DFT results

DFT-r2SCAN predicts that NaAgTa2N4 in C2 (I-4 order) has a volume of 15.1 Å³/atom.
DFT-r2SCAN gives silver aluminate in P63/mmc a volume of 11.0 Å³/atom. Measurements on AgAlO2 (P63/mmc) find a volume of 11.09 Å³/atom (diffraction).
DFT-PBEsol predicts that V7Cu in I4/mmm has a volume of 12.8 Å³/atom.
vdW-DF3-opt2 gives krypton in P63/mmc a hole mass (harmonic mean over directions) of 1.953 m_e, a shear modulus (Hill average) of 2.33 GPa, a Young's modulus (Hill average) of 5.89 GPa, an elastic constant C11 of 7.53 GPa and an elastic constant C12 of 3.12 GPa.
DFT-HSE06 gives BaPtZn3 in Pm-3m a formation energy of -0.53 eV/atom.
DFT-HSE06 predicts that YAuOS in Cmme (+2% (001) biaxial strain) has a theoretical band gap of 1.21 eV.
DFT-PBEsol gives PdCo2Pt5Ni2 in P2/m a mean distance from the Pd site to its 12 nearest neighbours of 2.697 Å.
HSE06+D3 predicts that W2MoSe6 in P-6m2 (P = 1 GPa) has a theoretical smallest direct gap of 1.814 eV and a hole mass (harmonic mean over directions) of 0.832 m_e.